Calculated properties

WTeO$_{6}$ (P4mm)
functional: PET-OMAD-S (machine-learned potential)
remark: without LO-TO splitting
top zone-centre optical mode: 946 cm⁻¹

beta-tin silicon, +1.2% strain applied along the [110] axis
functional: DFT (PBEsol)
cell length a: 4.795 angstrom
length of lattice vector c: 2.625 angstrom
ρ: 3.091 g/cm³
average nearest-neighbor distance: 2.486 angstrom
minimum first-shell distance around Si: 2.486 angstrom
maximum first-shell bond length around silicon: 2.625 angstrom
measured: unstrained Si (Fd-3m): density 2.3 g/cm³ (298 K, rounded value)

Fe$_{2}$Pd (P$\bar{3}$m1)
functional: PET-OMat-S (machine-learned potential)
remark: without LO-TO splitting
top zone-centre optical mode: 244 cm⁻¹

ordered Ba$_{0.5}$Sr$_{0.5}$TiO$_{3}$ (P4mm)
functional: PET-OMAD-S (machine-learned potential)
minimum optical phonon frequency ω$_{min}$ at the Γ point (imaginary modes negative): -86.00 cm⁻¹

MoVTaP$_{3}$ (P$\bar{6}$)
functional: DFT (PBEsol)
DOS near E$_{F}$ (about ±0.2 eV): 0.474 states/eV per atom
isotropically averaged Drude plasma energy: 3.544 eV
ħω_p,ab: 3.435 eV
free-carrier plasma energy in the c direction: 3.752 eV
directionally averaged resistivity–mean free path product: 15.19 10⁻¹⁶ Ω m²
ab-plane ρ × λ: 15.14 10⁻¹⁶ Ω m²

PbBeSeS (Pmm2)
functional: DFT-LDA
theoretical E$_{g}$: 0.00 eV

VHfSe$_{4}$ (Pc), +1.5% biaxial strain in (001), no Poisson relaxation
functional: DFT (PBEsol)
magnetization M: 0.17 μB/atom

GaAlN2 (P3m1), P3m1 order with 50% unlike pairs
functional: PBE+D3
volume: 11.3 Å³/atom

ordered Ba$_{0.5}$Sr$_{0.5}$RuO$_{3}$ (Imm2), biaxial ε$_{∥}$ = -2.4%, (001) plane
functional: MACE-MPA-0 (machine-learned potential)
strain-induced change in total energy: 11.65 meV per atom
half-trace of the in-plane stress tensor (compression negative): -6.155 GPa

B2 nickel monoaluminide, -2.4% uniaxial deformation along [001], cell otherwise fixed
functional: PET-OMat-S (machine-learned potential)
strain-induced change in total energy: 4.602 meV per atom
uniaxial tensile stress (negative in compression): -5.342 GPa

TaBiPb$_{2}$O$_{6}$ (P4/mmm)
functional: r2SCAN meta-GGA
DOS near E$_{F}$ (about ±0.2 eV): 0.182 states/eV per atom

Li16Nb2N8O (R-3)
functional: HSE06@PBE
theoretical E$_{g}$: 4.60 eV

ordered W$_{0.5}$Mo$_{0.5}$STe (P$\bar{6}$m2), strained +2.25% in shear between [11$\bar{2}$0] and [0001]
functional: PBE+D3(BJ)
remark: without LO-TO splitting
top zone-centre optical mode: 404 cm⁻¹

CsPbCl2Br (P4/mmm)
functional: rSCAN
formation enthalpy: -1.68 eV/atom

FeCoNi2 (Pmm2), -3% biaxial strain in the (001) plane, other dimensions held
functional: DFT (PBEsol)
DOS near E$_{F}$ (about ±0.2 eV): 0.698 states/eV per atom
spin polarization P close to the Fermi level: -52.64 %
largest atomic spin magnetic moment: 2.673 μB
strain-induced change in total energy: 34.41 meV per atom
half-trace of the in-plane stress tensor (compression negative): -17.52 GPa

NiAs-type chromium antimonide, FM state
functional: DFT (PBEsol)
magnetization M: 1.30 μB/atom

SnCaF$_{4}$ (P2$_{1}$)
functional: DFT (PBE)
volume: 18.0 Å³/atom

MoMnN$_{2}$ (P$\bar{6}$m2)
functional: SevenNet-l3i5 (machine-learned potential)
volume: 9.5 Å³/atom

Ti6AlSiC4 (P-6m2), +3% biaxial strain in the (0001) plane
functional: r2SCAN meta-GGA
volume: 12.9 Å³/atom

PtCs$_{2}$C$_{2}$ (P$\bar{3}$m1), +4.5% uniaxial deformation along [0001], cell otherwise fixed
functional: DFT (PBE)
strain-induced change in total energy: 40.41 meV per atom
uniaxial tensile stress (negative in compression): 8.744 GPa

WVO$_{5}$ (I4mm), with the lattice vectors of SnWO$_{5}$
functional: DFT-LDA
magnetization M: 0.00 μB/atom

NbO$_{2}$ (niobium dioxide) (C2/m), biaxial ε$_{∥}$ = -1.2%, (100) plane
functional: SevenNet-l3i5 (machine-learned potential)
volume: 14.0 Å³/atom
measured: unstrained NbO2 (I41/a): volume 11.59 Å³/atom (diffraction)

Be$_{2}$NaBO$_{3}$F$_{2}$ (R32), under 5 GPa
functional: DFT-LDA
theoretical direct band gap: 6.703 eV

GaBP$_{2}$ (P3m1)
functional: DFT (PBEsol)
remark: doubtful: the gap is so narrow that the bands may be crossed or inverted
theoretical direct band gap: 0.435 eV

ordered PbS$_{0.5}$Se$_{0.5}$ (P4/mmm), +1% strain applied along the [001] axis
functional: MACE-MPA-0 (machine-learned potential)
strain-induced change in total energy: 0.874 meV per atom
uniaxial tensile stress (negative in compression): 0.946 GPa

AlBN2 (P-6m2), at 2 GPa
functional: DFT-LDA
volume: 11.2 Å³/atom

ordered Zr$_{1.5}$Ti$_{0.5}$O$_{3}$Se (Pm), under 3 GPa
functional: DFT-LDA
volume: 13.9 Å³/atom

Co$_{2}$TaTi (P4/mmm)
functional: DFT (PBEsol)
remark: doubtful: it includes the strain energy of another functional's geometry
formation enthalpy: -0.30 eV/atom

WTaSe3Te (P3m1), -1.6% uniaxial strain along [11-20]
functional: DFT-LDA
volume: 21.1 Å³/atom

ordered Ta$_{0.5}$Nb$_{0.5}$VO$_{5}$ (Pm)
functional: DFT (PBE)
cell length a: 4.023 angstrom
unit-cell edge length b: 3.733 angstrom
length of lattice vector c: 12.45 angstrom
ρ: 4.756 g/cm³
average nearest-neighbor distance: 1.788 angstrom
lattice parameter β (conventional cell): 90.23 deg

zinc-blende InP (F-43m), -1% biaxial strain in the (001) plane
functional: DFT (PBE)
strain-induced change in total energy: 1.444 meV per atom
half-trace of the in-plane stress tensor (compression negative): -0.874 GPa

ordered Cd$_{0.5}$Zn$_{0.5}$Se$_{0.5}$Te$_{0.5}$ (P3m1), biaxial ε$_{∥}$ = +3%, (10$\bar{1}$0) plane
functional: HSE06 hybrid DFT
remark: doubtful: it includes the strain energy of another functional's geometry
strain-induced change in total energy: 18.50 meV per atom